| Compound | Symmetry | Case | experiment | Method | Result |
|---|---|---|---|---|---|
| rhombohedral AlAs₇B₆ | R3 | - | - | GFN1-xTB (tight binding) | elastic-constant Debye temperature T_D 594.7 K |
| Sc3Ir2Mg3 | P-62m | - | - | r²SCAN | V/N 19.8 Å^3/atom |
| rhombohedral CoF₆Tl | R3̄ | - | - | LDA | magnetization M 0.50 μB/atom |
| hexagonal Fe₆GeMn | P6̄m2 | +1.2% uniaxial strain parallel to [112̄0] | - | HSE06 | magnetization M 2.57 μB/atom |
| trigonal Cu₂LaNaSb₂ | P3̄m1 | - | - | PET-OMAD-S (machine-learned potential) | V/N 23.1 Å^3/atom |
| monoclinic ordered In₀.₂Ga₀.₂Al₀.₆Sb | Cm | under biaxial strain of +1.6% in the (001) plane | - | r²SCAN | V/N 31.0 Å^3/atom |
| orthorhombic ordered GaP₀.₂As₀.₈ | Imm2 | under biaxial strain of +1.5% in the (001) plane | - | r²SCAN | longest P–X distance (X = first-shell neighbor) 2.409 Å; ε_⊥ (normal to the (001) plane) -1.304 % |
| orthorhombic silicon diselenide (SiSe₂) | Ibam | -0.75% uniaxial strain parallel to [100] | SiSe2 (Ibam): a = 5.998, b = 9.669, c = 5.851 Å (diffraction, on the paper's own axes); unstrained SiSe2 (Ibam): density 3.65 g/cm³ | HSE06+D3 | lattice parameter along the a axis 5.840 Å; unit cell dimension b 10.49 Å; cell parameter along the c axis 5.852 Å; density ρ 3.446 g/cm³; mean nearest-neighbor separation 2.275 Å; min. Si–1NN distance 2.275 Å |